Mg3Cd5 (space group P3m1), +3% uniaxial strain along [1-100] by DFT-PBEsol → DOS near EF (about ±0.2 eV) 0.365 states/eV per atom, stress along the uniaxial loading direction (positive for tension) 0.988 GPa
Sr3HfRuO7 (space group I4mm, #107), biaxially strained by +0.8% in the (001) plane by DFT-PBE → out-of-plane strain normal to (001) -0.512 %
BaTiO3 (space group Amm2, #38), under biaxial strain of +2% in the (010) plane, other dimensions fixed by DFT-PBE → energy relative to the unstrained structure 9.046 meV atom⁻¹, mean in-plane stress σ∥ (positive = tensile) 4.939 GPa
MnPdCoPt5 (space group Pmm2, #25) by PW91 → DOS near EF (about ±0.2 eV) 1.176 states/eV per atom, degree of spin polarisation around EF -17.99 %, maximum local spin moment 3.843 Bohr magnetons
SnGe5 (space group P3m1) by MACE-MPA-0 (machine-learned potential) → cell volume per atom 25.2 Å³/atom
Pb2OSe (space group P-4m2, #115) by DFT (LDA) → cell volume per atom 22.9 Å³/atom
Pb3SO6, sheet by GLLB-SC → computed minimum direct band gap 4.812 eV
wurtzite GaN (space group P63mc) by PBEsol+D3(BJ) → elastic modulus C33 372.6 GPa, elastic modulus C44 84.69 GPa, Voigt-Reuss-Hill Poisson ratio ν_VRH 0.268, HV (empirical estimate) 15.24 GPa, speed of sound (longitudinal, polycrystalline) 7.199 km/s, shear sound speed (polycrystalline) 4.053 km/s [experimental value: C33 = 399 GPa (wurtzite), C44 = 101 GPa (wurtzite), Poisson's ratio = 0.183 (298 K), Vickers hardness = 12 GPa (wurtzite, single crystal, 2 N load, average, as-grown, Vickers indentation), longitudinal speed of sound = 8 km/s (wurtzite), transverse speed of sound = 4.44 km/s (from the single-crystal elastic constants)]
Hf2ZrS2Se4, sheet, uniaxial ΔL/L0 = +1.5% along the in-plane direction orthogonal to a shortest lattice vector by DFT-PBEsol (remark: without LO-TO splitting) → maximum zone-center phonon frequency (no LO-TO splitting) 299 cm⁻¹
YSi2TaO8 (space group I-4m2, #119) by SevenNet-l3i5 (machine-learned potential) → GH 89.61 GPa, E_VRH 234.8 GPa, elastic modulus C11 378.8 GPa, elastic modulus C12 69.00 GPa, elastic modulus C13 133.1 GPa, elastic modulus C33 453.9 GPa
MoRu (space group P4/mmm), on the lattice of NbRu by MS2 → DOS near EF (about ±0.2 eV) 1.674 states/eV per atom, average Fermi velocity 3.863 10⁵ m/s
Ruddlesden-Popper Ba3Zr2S7 (space group I4/mmm, #139) by LAK (remark: doubtful: it includes the strain energy of another functional's geometry) → formation energy from the elements -2.18 eV atom⁻¹